{"compound": "Ga2AsBi", "space_group": "P-4m2", "method": "DFT (PBEsol)", "cell volume per atom [A^3/atom]": 22.0}
{"compound": "cubic perovskite lead metastannate", "experiment": "PbSnO3 (Fd-3m): volume 15.39 Å³/atom (diffraction)", "method": "DFT (PBEsol)", "cell volume per atom [A^3/atom]": 13.4}
{"compound": "GeSi3", "space_group": "No. 115", "system": "ε_biax = +3% in the (100) plane", "method": "Tersoff (force field)", "cell volume per atom [A^3/atom]": 21.5}
{"compound": "Ni5AuZn6", "space_group": "Pmmm", "system": "+1% biaxial strain in the (100) plane", "method": "DFT (PBEsol)", "cell volume per atom [A^3/atom]": 12.2}
{"compound": "Sn4S2SeTe", "space_group": "No. 12", "method": "DFT (PBEsol)", "cell volume per atom [A^3/atom]": 25.9}
{"compound": "Ga2AlSb3", "space_group": "No. 119", "method": "MACE-MPA-0 (machine-learned potential)", "cell volume per atom [A^3/atom]": 29.8}
{"compound": "hexagonal nickel nitride", "method": "DFT (PBEsol)", "cell volume per atom [A^3/atom]": 9.6}
{"compound": "CsRbGe2Cl6", "space_group": "No. 6", "method": "DFT (PBEsol)", "cell volume per atom [A^3/atom]": 31.2}
{"compound": "ThTc2Si2", "space_group": "No. 139", "system": "ε_biax = -0.8% in the (001) plane", "method": "r²SCAN+SOC", "cell volume per atom [A^3/atom]": 17.7}
{"compound": "tetragonal Nb4N3", "system": "ε_biax = -3.6% in the (001) plane", "method": "DFT (PBEsol)", "cell volume per atom [A^3/atom]": 11.0}
{"compound": "Hf2SSe3", "space_group": "No. 5", "method": "DFT (PBE)", "cell volume per atom [A^3/atom]": 33.5}
{"compound": "Si4GeSn3", "space_group": "No. 3", "system": "ε_biax = -2% in the (001) plane", "method": "DFT (PBE)", "cell volume per atom [A^3/atom]": 25.6}
{"compound": "PtCo3Ge2Si2", "space_group": "Pm", "system": "at 3 GPa", "method": "DFT (PBEsol)", "cell volume per atom [A^3/atom]": 12.7}
{"compound": "HfSiC2", "space_group": "No. 160", "method": "PET-OMAD-S (machine-learned potential)", "cell volume per atom [A^3/atom]": 13.0}
{"compound": "rutile germanium dioxide", "space_group": "No. 136", "system": "ε_biax = -2% in the (001) plane", "experiment": "unstrained GeO2 (P42/mnm): volume 9.20 Å³/atom (diffraction)", "method": "rigid-ion Morse (force field)", "cell volume per atom [A^3/atom]": 9.2}
{"compound": "CaMgMn2Bi4", "space_group": "No. 25", "method": "DFT (r2SCAN)", "cell volume per atom [A^3/atom]": 27.4}
{"compound": "WTi3Si2Ge2", "space_group": "No. 25", "method": "PET-OMAD-S (machine-learned potential)", "cell volume per atom [A^3/atom]": 15.0}
{"compound": "HInO2", "space_group": "No. 31", "experiment": "volume 9.80 Å³/atom (diffraction)", "method": "DFT (PBE)", "cell volume per atom [A^3/atom]": 10.4}
{"compound": "Pt2AgCu5", "space_group": "No. 65", "system": "ε_biax = +0.75% in the (010) plane", "method": "SevenNet-l3i5 (machine-learned potential)", "cell volume per atom [A^3/atom]": 13.7}
{"compound": "WNbSi2", "space_group": "No. 26", "method": "DFT (PBEsol)", "cell volume per atom [A^3/atom]": 14.6}
{"compound": "Mg2LiPd", "space_group": "No. 225", "method": "DFT (PBE)", "cell volume per atom [A^3/atom]": 17.1}
{"compound": "CuInW2O8", "space_group": "No. 3", "experiment": "CuInW2O8 (C2/c): volume 11.68 Å³/atom (diffraction)", "method": "SevenNet-0 (machine-learned potential)", "cell volume per atom [A^3/atom]": 12.2}
{"compound": "BaTiTe3", "space_group": "No. 194", "method": "PET-MAD-S 1.6 (machine-learned potential)", "cell volume per atom [A^3/atom]": 32.0}
{"compound": "ZrBr", "space_group": "R-3m", "experiment": "volume 24.86 Å³/atom (diffraction)", "method": "PBE+D3(BJ)", "cell volume per atom [A^3/atom]": 24.5}